GeSi7 (P-4m2, no. 115) was studied in GFN1-xTB (tight binding), where its atomic volume equals 22.2 Å³ per atom.

SnGeS4 (P-3m1, no. 164) was studied in r2SCAN+rVV10, where its formation enthalpy equals -0.43 eV atom⁻¹.

PtCoSi (Pm, no. 6) was studied in DFT-PBEsol, where its mass density equals 12.33 g/cm^3, its ⟨d_NN⟩ equals 2.288 Å, its lattice constant a equals 5.919 Å, its unit-cell parameter b equals 3.588 Å, its lattice parameter c equals 6.023 Å and its angle β between the conventional lattice vectors a and c equals 117.0 °.

ilmenite LiNbO3 was studied in DFT-PBEsol (remark: without LO-TO splitting), where its highest-frequency Γ mode without LO–TO splitting equals 774 cm⁻¹. In experiments on it, the highest zone-centre phonon is 738 cm⁻¹ (powder, Raman scattering).

Within DFT-PBEsol, orthorhombic FeB4 (-1.5% biaxial strain in the (010) plane) is found to have an atomic volume of 6.9 Å³ per atom. In the lab, unstrained FeB4 (Pnnm) shows a volume of 7.28 Å³/atom (diffraction).

BaLiTeF (P4/nmm, no. 129) (-2.4% biaxial strain in the (110) plane, other dimensions held) was studied in DFT-r2SCAN, where its computed smallest direct gap equals 3.052 eV.

Within DFT-r2SCAN, PtHgIn (R3m, no. 160) is found to have a mass density of 12.75 g/cm^3 and a ⟨d_NN⟩ of 2.770 Å.

LiCr3O8 (Pnnm, no. 58) was studied in PET-OMat-S (machine-learned potential) (remark: not the ground state), where its atomic volume equals 12.5 Å³ per atom.

Within DFT-r2SCAN, CaMgBiF (P4/nmm, no. 129) is found to have a formation enthalpy of -1.93 eV atom⁻¹.

Fe2PtNi (Pmmm, no. 47) was studied in PET-OMat-S (machine-learned potential), where its polycrystalline shear modulus in the Voigt-Reuss-Hill approximation equals 127.4 GPa, its E_Hill equals 307.4 GPa, its Poisson's ratio (Voigt–Reuss–Hill average) equals 0.206, its isotropic aggregate V_P equals 5.165 km s⁻¹, its polycrystalline transverse sound velocity equals 3.141 km s⁻¹ and its θ_D^el equals 454.5 K.

Within DFT (LDA), GeSi2C2Sn (Imm2, no. 44) (+0.75% biaxial strain in the (010) plane) is found to have a density of states N(E) averaged over approximately E_F ± 0.2 eV of 0.249 states/eV per atom, a ΔE vs. the undeformed cell of 1.401 meV per atom and a direction-averaged in-plane stress σ_ip (positive for tension) of 1.962 GPa.

L21 VFe2Al (-4.5% uniaxial strain along [001], other dimensions held) was studied in WC (remark: doubtful), where its density of states N(E) averaged over approximately E_F ± 0.2 eV equals 0.099 states/eV per atom.

MgCdHgS3 (P3m1) was studied in DFT-HSE06, where its computed E_g equals 1.78 eV.

Within DFT-r2SCAN, Sr2HfTiO6 (Amm2, no. 38) (+3% biaxial strain in the (001) plane, other dimensions held) is found to have a ΔE vs. the undeformed cell of 26.88 meV per atom and a direction-averaged in-plane stress σ_ip (positive for tension) of 10.16 GPa.

A freestanding sheet of Bi2Te3 was studied in DFT-PBE, where its E_vac − E_VBM equals 5.44 eV.

Within DFT-PBEsol, BaCaZr2O6 (Pmm2, no. 25) is found to have a mass density of 5.282 g/cm^3, a ⟨d_NN⟩ of 2.154 Å, a lattice constant a of 4.131 Å, a unit-cell parameter b of 8.242 Å, a lattice parameter c of 4.209 Å and a mean Ca-site bond distance (CN = 12) of 2.893 Å.

Within PET-MAD-S 1.6 (machine-learned potential), SnZnSeTe (P3m1, no. 156) is found to have a lowest optical phonon frequency at Γ (imaginary shown as negative) of 31.61 cm⁻¹.

ecandrewsite (ZnTiO3) (+1.6% uniaxial strain along [11-20]) was studied in PET-MAD-S 1.6 (machine-learned potential), where its ΔE vs. the undeformed cell equals 1.719 meV per atom and its uniaxial tensile stress (negative in compression) equals 3.335 GPa.

Ba2OS (R-3m, no. 166) (+2% biaxial strain in the (0001) plane) was studied in DFT-PBEsol (remark: doubtful), where its static ε_r equals 53.7.

Within HSE03, hawleyite (CdS) is found to have a computed E_g of 1.93 eV. In experiments on it, the band gap is 2.41 eV (cubic).

Within DFT-r2SCAN, tetragonal PbTiO3 is found to have an atomic volume of 13.1 Å³ per atom. As measured, it has a volume of 12.63 Å³/atom (diffraction).

Within DFT-PBE, CsSnClI2 (Pmmm, no. 47) is found to have a formation enthalpy of -1.17 eV atom⁻¹.

Within PBE+D2, CuFeC2O6 (R-3, no. 148) (-1.5% biaxial strain in the (0001) plane) is found to have a maximum local spin moment of 3.680 Bohr magnetons.

LiZnC12 (P6/mmm, no. 191) was studied in DFT-PBEsol (remark: doubtful: it relaxed to a cell whose proportions differ from the given one's by over 8%), where its density of states N(E) averaged over approximately E_F ± 0.4 eV equals 0.133 states/eV per atom.

Ge3Si5 (R3m) was studied in DFT-PBE, where its formation enthalpy equals 0.02 eV atom⁻¹.

A freestanding sheet of WZrS4 was studied in DFT-PBEsol, where its work function equals 6.09 eV.

A freestanding sheet of SnSTe was studied in DFT-PBE, where its lattice constant a equals 3.881 Å, its ⟨d_NN⟩ equals 2.748 Å and its thickness excluding van der Waals radii equals 3.322 Å.

NbP (I41md, no. 109) (-2% biaxial strain in the (001) plane) was studied in MACE-MPA-0 (machine-learned potential), where its ΔE vs. the undeformed cell equals 16.59 meV per atom and its direction-averaged in-plane stress σ_ip (positive for tension) equals -8.833 GPa.

Rb2NaAgTi2O6 (C2) (+6.75% shear strain between [001] and [010]) was studied in DFT-r2SCAN (remark: doubtful), where its hole effective mass m_h* harmonically averaged over directions equals 5.402 m0.

Al8P3As5 (Pm, no. 6) was studied in DFT-PBEsol, where its lowest optical phonon frequency at Γ (imaginary shown as negative) equals 60.95 cm⁻¹.

PbSrSn2O6 (P4/mmm, no. 123) was studied in DFT-PBEsol (remark: doubtful: it includes the strain energy of another functional's geometry), where its formation enthalpy equals -1.86 eV atom⁻¹.

Within optB88-vdW, SnSi3C2Ge2 (Pm, no. 6) (at 20 GPa) is found to have a computed E_g of 0.00 eV.